| compound | symmetry | system | functional | result | lab value |
|---|---|---|---|---|---|
| BaPdO3 | #194 | - | DFT (PBEsol) | heat of formation -1.51 eV per atom | - |
| Pb4GeTe5 | #79 | - | mBEEF | m_e* 0.37 m_e | - |
| Rb2K2AgAuP2 | Pm | -1.5% biaxial strain in the (010) plane | DFT (PBEsol) | calculated bandgap 0.95 eV | - |
| vacancy-ordered double perovskite Rb2SnCl6 | #225 | - | BLYP | calculated direct band gap 2.296 eV | optical gap 4.42 eV (powder, diffuse reflectance) |